DFT results

compound	symmetry	system	theory	calculated bandgap energy [eV]	experiment
WMoS2Se2	P-6m2	pressure: 8 GPa	DFT (LDA)	0.3	WMoS2Se2 (alloy, P63/mmc): optical gap = 1.74 eV (nanostructure, UV-Vis absorbance)
WMoSSe3	P3m1	-	GW (G0W0 from PBE)	1.1	-
BeZnO2	P3m1	-	GW (G0W0 from PBE)	4.1	-
AlGa2P2As	Imm2	-	DFT (LDA)	1.4	-
TiMo2TaSe8	Pmm2	-	r2SCAN+rVV10	0.0	-
HfSiTe	P4/nmm	-	revPBE	0.0	-
Ba2CoNbO6	P4/mmm	-	DFT-PBE	0.0	-
Pd2TeSe3	P21	under biaxial strain of -2.25% in the (010) plane, other dimensions fixed	MS2	0.0	-
La5YO9	R3	+3.6% isotropic strain within the (0001) plane	HSE06@PBE	5.3	-
Hf2VC3	P2/m	-	DFT-PBEsol	0.0	-
Sn2Ge3Si3	Cm	-	HSE06@PBE	0.7	-
high quartz (SiO2)	-	pressure: 10 GPa	TPSS	6.2	SiO2 (amorphous, fused silica) at ambient pressure: band gap = 8.9 eV
Mg2InGa3O8	R-3m	+1.6% isotropic strain within the (0001) plane	HSE06@PBE	4.1	-
ScGe2SbSe5	-	sheet	DFT-HSE06	1.0	-
Ba2LaTaO6	C2/m	-2% biaxial strain in the (001) plane	DFT-PBEsol	3.5	-
Fe2Co3Pt3	P-4m2	-	rSCAN	0.0	-